Simulation summary

According to r2SCAN+U, La₄MgMo₂O₁₂ in P1̄, #2 has a largest site-resolved magnetic moment of 0.50 μB, a magnetisation μ0M of 0.00 T and an energy of the lowest non-ferromagnetic order relative to the ferromagnetic state of -2 meV per magnetic atom. At the HSE06 hybrid DFT level, Na2Mn3O7 in P-1 (remark: the magnetic order is undecided) shows a largest site-resolved magnetic moment of 2.54 μB and a magnetisation μ0M of 0.00 T. At the r2SCAN meta-GGA level, Co16Ru47Zn in Cm (remark: the magnetic order is undecided) shows a largest site-resolved magnetic moment of 1.38 μB, a magnetisation μ0M of 0.00 T and an abs(P(EF)) of 0.00 %. At the r2SCAN meta-GGA level, Ba3NbO6 in P1 (remark: the magnetic order is undecided) shows a largest site-resolved magnetic moment of 0.53 μB, a magnetisation μ0M of 0.07 T and an energy of the lowest non-ferromagnetic order relative to the ferromagnetic state of 0.0 meV per magnetic atom. According to r2SCAN meta-GGA, hexagonal tricobalt nitride has a largest site-resolved magnetic moment of 1.35 μB, a magnetisation μ0M of 0.00 T, an abs(P(EF)) of 0.00 % and an energy of the lowest non-ferromagnetic order relative to the ferromagnetic state of -21 meV per magnetic atom. As measured, BaMn2O3 (Immm) has an ordered moment of 4.7 μB (for Mn, roughly, at 3 K, by neutron diffraction, on a powder). At the r2SCAN meta-GGA level, BaMn2O3 in Immm shows a largest site-resolved magnetic moment of 3.91 μB, a magnetisation μ0M of 0.00 T and an energy of the lowest non-ferromagnetic order relative to the ferromagnetic state of -130 meV per magnetic atom. According to r2SCAN meta-GGA, GdHg₅ in Cmmm, #65 has a largest site-resolved magnetic moment of 7.21 μB, a magnetisation μ0M of 0.00 T, an abs(P(EF)) of 0.00 % and an energy of the lowest non-ferromagnetic order relative to the ferromagnetic state of -12 meV per magnetic atom. As measured, Cu3Nb2O8 (P-1) has an ordered moment of 0.69 μB (triclinic, polar helicoidal magnetic phase, powder, for Cu, 1.6 K). At the r2SCAN meta-GGA level, Cu₃Nb₂O₈ in P1̄, #2 shows a largest site-resolved magnetic moment of 0.66 μB, a magnetisation μ0M of 0.00 T and an energy of the lowest non-ferromagnetic order relative to the ferromagnetic state of -11 meV per magnetic atom. According to r2SCAN meta-GGA, Zr4FeCo in I422 has a largest site-resolved magnetic moment of 1.52 μB, a magnetisation μ0M of 0.00 T and an abs(P(EF)) of 0.00 %. According to r2SCAN meta-GGA, Ga₄HfV₂ in I4/mmm, #139 has a largest site-resolved magnetic moment of 1.38 μB, a magnetisation μ0M of 0.00 T, an abs(P(EF)) of 0.00 % and an energy of the lowest non-ferromagnetic order relative to the ferromagnetic state of -94 meV per magnetic atom. At the r2SCAN+U+rVV10 level, CrFO in Pmn2₁, #31 shows a largest site-resolved magnetic moment of 2.31 μB, a magnetisation μ0M of 0.00 T and an energy of the lowest non-ferromagnetic order relative to the ferromagnetic state of -10 meV per magnetic atom. According to r2SCAN meta-GGA, Fe₃Rh₄Si in I4/mmm, #139 has a largest site-resolved magnetic moment of 3.38 μB, a magnetisation μ0M of 1.39 T, an abs(P(EF)) of 51 % and an energy of the lowest non-ferromagnetic order relative to the ferromagnetic state of 13 meV per magnetic atom. At the r2SCAN meta-GGA level, Cu₈Ga₇O₁₆Ru in P1, #1 shows a largest site-resolved magnetic moment of 1.38 μB and a magnetisation μ0M of 0.09 T. According to r2SCAN+rVV10, BPd₃Yb in Pm3̄m, #221 has a largest site-resolved magnetic moment of 0.37 μB, a magnetisation μ0M of 0.00 T, an abs(P(EF)) of 0.00 % and an energy of the lowest non-ferromagnetic order relative to the ferromagnetic state of -20 meV per magnetic atom. Experimentally, NaFeF3 (Pnma) has an ordered moment of 4.25 μB (for Fe, at 2 K, by neutron diffraction, on a powder). At the r2SCAN+U level, sodium iron trifluoride in Cmcm, #63 shows a largest site-resolved magnetic moment of 3.47 μB, a magnetisation μ0M of 0.00 T and an energy of the lowest non-ferromagnetic order relative to the ferromagnetic state of -9 meV per magnetic atom. According to r2SCAN meta-GGA, La₅Nb₂O₁₂ in C2/m, #12 has a largest site-resolved magnetic moment of 0.20 μB, a magnetisation μ0M of 0.00 T and an energy of the lowest non-ferromagnetic order relative to the ferromagnetic state of -4 meV per magnetic atom.